DFT results

crystal	space group	case	expt.	theory	remark	result
ordered Hf$_{0.5}$Zr$_{0.5}$O$_{2}$ (001) surface	P-42$_{1}$m, tetragonal	12.9 Å thick layer	-	PBEsol	-	ionization potential 5.76 eV
Mg$_{3}$Cd$_{2}$ZnO$_{6}$	C2/m, monoclinic	-	-	MACE-MPA-0 (machine-learned potential)	-	formation energy -1.99 eV/atom
ordered In$_{0.6}$Ga$_{0.4}$P	I-4m2, tetragonal	-	-	PET-OMAD-S (machine-learned potential)	-	elastic constant C44 45.06 GPa; Poisson's ratio (Hill average) 0.288; Vickers hardness (empirical estimate) 5.223 GPa; longitudinal speed of sound in a polycrystal 5.038 km/s; transverse speed of sound in a polycrystal 2.751 km/s; elastic Debye temperature 320.2 K
cubic K2SiF6	Fm-3m	-	a = 8.142 Å (diffraction)	r2SCAN	-	lattice constant a 8.036 Å
LaPtIn (10-10) surface	P-62m, hexagonal	20.2 Å thick layer	-	PBE	-	mean distance to the nearest neighbour 2.936 Å; distance between the film's outermost nuclei 18.52 Å; shortest distance between two atoms 2.806 Å
VNiSi	F-43m, cubic	-	-	PBE	-	largest spin moment on one atom 0.744 μB
Mg6As3P	R-3m	-	-	PBEsol	-	hole mass (harmonic mean over directions) 0.477 m_e; shear modulus (Hill average) 34.58 GPa; Young's modulus (Hill average) 85.48 GPa; highest zone-centre vibration of the computed cell 364.9 cm⁻¹; Poisson's ratio (Hill average) 0.236; longitudinal speed of sound in a polycrystal 5.860 km/s
Pt$_{3}$Rh	Pm-3m, cubic	-	-	revPBE	doubtful: it includes the strain energy of another functional's geometry	energy of mixing from Rh and Pt in the Fm-3m structure -12.22 meV/atom
SnGeSi$_{4}$N$_{8}$	Pm, monoclinic	neutral silicon vacancy (V$_\text{Si}$) (site 1 of 4), 28-atom host supercell	-	PBEsol	-	net spin moment of the cell 4 μB
ordered Hf$_{0.5}$Ti$_{0.5}$N (110) surface	P4/mmm, tetragonal	10.9 Å thick layer	-	PW91	-	density of states within about 0.2 eV of the Fermi level 0.399 states/eV per atom
W$_{3}$MoS$_{2}$Se$_{6}$	P3m1, trigonal	iodine atom occupying a sulfur lattice site (I$_\text{S}$) (next to 3 Mo), substitution level 1/6	-	PET-OMat-S+D3(BJ) (machine-learned potential)	-	substitution energy 1.25 eV
ZrV$_{2}$CN$_{2}$ (11-20) surface	P3m1, trigonal	7.6 Å thick layer	-	PBEsol	-	work function 3.47 eV
Cs$_{5}$Sr$_{2}$Bi$_{3}$	I4/mmm, tetragonal	-	-	PBE	-	volume 53.0 Å³/atom
rhombohedral Bi2Se3	R-3m	sheet, 1 layer	-	PBE+D3	-	ionization potential 5.93 eV
HfMo$_{2}$Si$_{6}$	C222, orthorhombic	-	-	PET-OMAD-S (machine-learned potential)	-	bulk modulus 176 GPa
In$_{2}$Ga$_{3}$BAl$_{2}$P$_{8}$	Pm, monoclinic	-	-	PET-MAD-S 1.6 (machine-learned potential)	-	formation energy -0.41 eV/atom